Computed values

Compound & Symmetry & Theory & Remark & Result & expt. \\
\hline
FO$_4$PZn$_2$ & #15 & r²SCAN & has imaginary modes & electronic dielectric constant 2.96; n 1.72; optical birefringence 0.021; below-gap reflectance 0.070; electronic polarizability 8.27 Å³ per formula unit; largest ω$_{LO}$ among the polar modes 1133 1/cm & - \\
LuNaP$_2$S$_6$ & #2 & HSE & - & electronic dielectric constant 4.75; n 2.18; optical birefringence 0.198; below-gap reflectance 0.137; electronic polarizability 29.5 Å³ per formula unit & - \\
MoSe$_2$ (molybdenum diselenide) & #187 & HSE & - & electronic dielectric constant 10.9; n 3.31; optical birefringence 1.660; below-gap reflectance 0.287; electronic polarizability 12.4 Å³ per formula unit & MoSe2 (2H, P63/mmc): electronic permittivity 17.1 (in the basal plane, infrared reflectivity), refractive index 3.26 (at 400 nm, Kramers-Kronig reflectivity); MoSe2 (layered, uniaxial, P63/mmc): size of the birefringence 1.44 (at 1550 nm, optically negative, spectroscopic ellipsometry) \\
Cs2Te3 & Cmc21 & r2SCAN and r2SCAN+rVV10 & - & electronic dielectric constant 7.49; vibrational part of the static dielectric constant 2.94; n 2.74; optical birefringence 1.215; below-gap reflectance 0.216; electronic polarizability 36.4 Å³ per formula unit & - \\
O$_6$Sb$_2$Sn & #162 & HSE & - & electronic dielectric constant 4.34; n 2.08; optical birefringence 0.023; below-gap reflectance 0.123; electronic polarizability 16.2 Å³ per formula unit & - \\
Sr3Mn2VO9 & P2/c & HSE & - & electronic dielectric constant 8.16; n 2.86; optical birefringence 0.585; below-gap reflectance 0.232; electronic polarizability 28.8 Å³ per formula unit & - \\
MgS & P63mc & r²SCAN & - & electronic dielectric constant 3.76; vibrational part of the static dielectric constant 2.51; n 1.94; optical birefringence 0.007; below-gap reflectance 0.102; electronic polarizability 5.19 Å³ per formula unit & MgS (Fm-3m): refractive index 2.268 (at 589 nm, 298 K); MgS (rock-salt, Fm-3m): electronic permittivity 5.11 \\
Ba$_2$CaSr$_3$Te$_6$ & #12 & HSE & - & electronic dielectric constant 5.41; n 2.33; optical birefringence 0.003; below-gap reflectance 0.159; electronic polarizability 65.3 Å³ per formula unit & - \\